monoclinic Li2In2SiS6 [Cc]
functional: r²SCAN
cell volume per atom: 22.4 Å³/atom
lab value: volume = 21.87 Å³/atom (296 K, diffraction)